Simulation summary

| compound | space group | system | theory | remark | result | expt. |
|---|---|---|---|---|---|---|
| HgSe | R3m, #160 | - | r²SCAN | - | volume per atom 29.6 A^3/atom | HgSe (F-43m): volume 28.15 Å³/atom (diffraction) |
| D03-ordered Fe3Al | - | - | PBEsol | without LO-TO splitting | highest optical phonon frequency at Γ 369 cm-1 | - |
| NiCuPb2 | P-3m1, #164 | - | GAM | - | volume per atom 22.2 A^3/atom | - |
| B3N2As | I-4m2 | +1.5% uniaxial strain along [110] | r²SCAN | - | length of lattice vector a 2.863 angstrom; c 12.11 angstrom; ρ 4.527 g/cm³; mean distance to the closest neighbouring atom 1.713 angstrom; min. N–1NN distance 1.663 angstrom; longest N–neighbour distance in the first coordination sphere 1.667 angstrom | - |